First-principles data

As measured, ScAg (Pm-3m) has a = 3.412 Å (experimental lattice constant quoted from earlier work). Within DFT-HSE06, B2 ScAg (Pm-3m) is found to have an a-axis length of 3.433 Å.
Within r2SCAN0, EuPO4 (P21/c) is found to have a magnetic moment per atom of 1.00 μB/atom.
CeRhAs (Pnma) was studied in BLYP, where its single-crystal elastic constant C33 equals 175 GPa, its single-crystal elastic constant C44 equals 21.5 GPa and its single-crystal elastic constant C66 equals 24.1 GPa.
In experiments on Ca3Al2Si3O12 (Ia-3d), the longitudinal speed of sound is 9.31 km/s (grossular, 298 K, Voigt-Reuss-Hill average), the transverse speed of sound is 5.5 km/s (from the shear modulus) and the Debye temperature is 824 K (grossular garnet, 300 K). Within revTPSS, Ca3Al2Si3O12 (Ia-3d) is found to have a longitudinal sound speed cl of 9.12 km s⁻¹, a vT of 5.34 km s⁻¹ and a Debye temperature (ΘD) of 805 K.
In experiments on CsSc(SeO3)2 (Pnma), the volume is 17.12 Å³/atom (298 K, diffraction). Within r2SCAN+rVV10, CsSc(SeO₃)₂ (Pnma) is found to have a V/N of 16.7 A^3/atom.
When Cu4O3 (I41/amd) is measured, the ordered moment is 0.46 μB (for Cu, on Cu²⁺, the only magnetic site, by neutron diffraction, on a natural single crystal). Cu₄O₃ (I4₁/amd) was studied in PBE+D3, where its spin contribution to the Cu magnetic moment equals 0.42 μB.
Measurements on Cs3Bi2Br9 (P-3m1) find a band gap of 2.5 eV. cesium bismuth bromide perovskite was studied in vdW-DF-cx, where its computed minimum direct band gap equals 2.44 eV.
eta′-Cu₆Sn₅ was studied in r2SCAN+rVV10, where its single-crystal elastic constant C33 equals 154 GPa, its single-crystal elastic constant C44 equals 39.2 GPa and its single-crystal elastic constant C66 equals 44.1 GPa.
rynersonite (calcium metatantalate) was studied in HSE06, corrected for spin-orbit coupling, where its computed minimum direct band gap equals 5.09 eV.
In the lab, WB2 (P63/mmc) shows a volume of 8.91 Å³/atom (diffraction). omega-tungsten diboride was studied in r2SCAN+D3, where its V/N equals 9.0 A^3/atom.
In the lab, WSi2 (I4/mmm) shows a shear modulus of 204 GPa, a Young's modulus of 438 GPa (tetragonal), a Poisson's ratio of 0.15 (single crystal, ultrasonic pulse echo at room temperature), a C11 of 442.8 GPa, a C12 of 121.7 GPa and a C13 of 81 GPa. Within revPBE, tetragonal tungsten disilicide (I4/mmm) is found to have an isotropic modulus of rigidity of 186 GPa, an E_iso of 434 GPa, an orientation-averaged Poisson's ratio of 0.163, a single-crystal elastic constant C11 of 412 GPa, a single-crystal elastic constant C12 of 114 GPa and a single-crystal elastic constant C13 of 91.0 GPa.
Measurements on Pt5Se4 (P21/c) find a = 6.577, b = 4.61, c = 11.122 Å (X-ray diffraction, on the paper's own axes). Pt₅Se₄ (P2₁/c) was studied in DFT-HSE06, where its a-axis length equals 6.598 Å, its b-axis lattice constant equals 4.623 Å, its lattice constant c equals 11.154 Å and its lattice parameter β equals 101.85 °.
When Ag2WO4 (Fd-3m) is measured, a = 9.35 Å (powder). cubic silver tungstate was studied in r2SCAN0, where its a-axis length equals 9.342 Å.
Within r2SCAN+U+rVV10, corrected for spin-orbit coupling, francisite (BiCu₃O₂(SeO₃)₂Cl) is found to have a ΔHf of -0.97 eV atom⁻¹.
Within DD-r2SCANH with spin-orbit coupling, KAg2SbS3 (P-1) (on the r2SCAN structure) is found to have a computed Eg of 2.96 eV.
Experimentally, Tl2TeI6 (P21/c) has an optical gap of 1.47 eV (optical). Within rVV10, Tl₂TeI₆ (P2₁/c) is found to have a computed Eg of 1.27 eV.